DFT results

## ScMoC2 (R-3m)
r2SCAN results
mean atomic volume: 11.1 Å3/atom

## Ni2PdZn2 (I4/mmm)
r2SCAN results
mean atomic volume: 12.3 Å3/atom

## Na2CaHg (P4mm)
r2SCAN+rVV10 results
mean atomic volume: 31.4 Å3/atom

## KPt2P2 (I4/mmm)
r2SCAN results
mean atomic volume: 21.8 Å3/atom

## K2SnF6 (dipotassium hexafluorostannate) (P4_2/mnm)
r2SCAN results
mean atomic volume: 19.0 Å3/atom

## CaCuH3 (Pm-3m)
PBE results
mean atomic volume: 9.5 Å3/atom

## KSn2SbTe4 (C2/m)
r2SCAN+rVV10 results
mean atomic volume: 34.0 Å3/atom

## NaTl2NbTe4 (I-42m)
r2SCAN+rVV10 results
mean atomic volume: 34.0 Å3/atom

## Cr3Si-type Mo3Os
r2SCAN results
mean atomic volume: 15.3 Å3/atom
observed: volume 15.33 Å³/atom (diffraction)

## NaAlF4 (sodium aluminum tetrafluoride) (Cmcm)
r2SCAN results
mean atomic volume: 11.8 Å3/atom
observed: volume 11.84 Å³/atom (diffraction)

## LiBrO3·H2O (P1)
vdW-DF3-opt2 results
mean atomic volume: 11.2 Å3/atom

## Rh3ZnAl2 (P-3m1)
r2SCAN results
mean atomic volume: 13.2 Å3/atom

## K2ZnOsO6 (Fm-3m)
r2SCAN results
mean atomic volume: 12.4 Å3/atom

## YMgPd2As2 (P63/mmc)
r2SCAN results
mean atomic volume: 18.2 Å3/atom

## Ta3CN (P6_3mc)
r2SCAN results
mean atomic volume: 12.4 Å3/atom

## NaBiTi2O6 (BNT) (R3)
r2SCAN+rVV10 results
mean atomic volume: 11.6 Å3/atom

## Li2IrTlH6 (R3m)
r2SCAN results
mean atomic volume: 10.6 Å3/atom

## SrHg2 (P6/mmm)
r2SCAN+rVV10 results
mean atomic volume: 27.8 Å3/atom
observed: volume 27.13 Å³/atom (diffraction)

## Mg2Cu2GeSi (P4/nmm)
r2SCAN results
mean atomic volume: 15.9 Å3/atom

## Sc6Rh30Ge19 (Pm)
r2SCAN results
mean atomic volume: 15.4 Å3/atom

## rutile vanadium(IV) oxide (P4_2/mnm)
r2SCAN results
mean atomic volume: 9.7 Å3/atom
observed: volume 9.77 Å³/atom (diffraction)

## In2SiF6 (Fm-3m)
HSE06 results
mean atomic volume: 17.8 Å3/atom

## Li2GeO3 (lithium metagermanate) (Cmc2_1)
r2SCAN results
mean atomic volume: 10.6 Å3/atom
observed: volume 10.66 Å³/atom (diffraction)

## LiH (lithium hydride) (P6_3/mmc)
r2SCAN results
mean atomic volume: 9.4 Å3/atom
observed: LiH (Fm-3m): volume 8.45 Å³/atom (diffraction)

## CsRu2P2 (I4/mmm)
r2SCAN results
mean atomic volume: 23.0 Å3/atom

## MgZnSi2O6 (P2_1/c)
r2SCAN results
mean atomic volume: 10.5 Å3/atom

## TlTaCl6 (P-1)
r2SCAN+rVV10 results
mean atomic volume: 27.1 Å3/atom

## CsCdSb (P4/nmm)
r2SCAN+rVV10 results
mean atomic volume: 35.9 Å3/atom

## LiMgSb (P63mc)
HSE06 results
mean atomic volume: 24.2 Å3/atom

## Sr3Bi4I2 (I4/mmm)
r2SCAN+rVV10 results
mean atomic volume: 36.0 Å3/atom

## MoTe (P6_3/m)
r2SCAN+rVV10 results
mean atomic volume: 27.2 Å3/atom

## L-antimony(III) oxide fluoride
r2SCAN results
mean atomic volume: 16.9 Å3/atom
observed: volume 16.62 Å³/atom (diffraction)